Calculations on Hf2Ti4NiSb (Pm) (+1.6% biaxial strain in the (100) plane) with r2SCAN meta-GGA yield a volume of 18.0 Å³/atom. Calculations on Sn3Ge5Se8 (Cm) (Cm order with 25% unlike pairs) with r²SCAN+rVV10 yield a volume of 25.1 Å³/atom. Calculations on C$_{14}$H$_{16}$Cl$_{2}$N$_{2}$O$_{6}$ (P-1) (+2.4% biaxial strain in the (100) plane) with r²SCAN+D4 yield a volume of 9.8 Å³/atom. As measured, unstrained C14H16Cl2N2O6 (P-1) has a volume of 9.91 Å³/atom (180 K, diffraction). With DFT (PBEsol), we obtain for Cs3RbLi2BiAs (P3m1) a volume of 40.5 Å³/atom. Calculations on Ta2Ga (I4/mmm) with vdW-DF yield a volume of 17.9 Å³/atom. With PET-OMat-S (machine-learned potential), we obtain for Al5As2Sb3 (R-3m) a volume of 21.6 Å³/atom. Calculations on CaFe$_{2}$C$_{2}$ (I4/mmm) with DFT (PBEsol) yield a volume of 11.6 Å³/atom. Calculations on CuAsSe4 (I41md) with DFT (PBEsol) yield a volume of 21.8 Å³/atom. With r²SCAN+D4, we obtain for CuAl$_{2}$S$_{3}$I (Cm) (+4.5% uniaxial strain along [100]) a volume of 22.6 Å³/atom. Calculations on Fe5Al3 (Im-3m) (+2% biaxial strain in the (001) plane) with DFT-LDA yield a volume of 11.0 Å³/atom. Calculations on ZnSnGePAs (P1) with optB86b-vdW yield a volume of 22.3 Å³/atom. With r2SCAN meta-GGA, we obtain for CaTiSiGeO$_{7}$ (P1) a volume of 12.0 Å³/atom.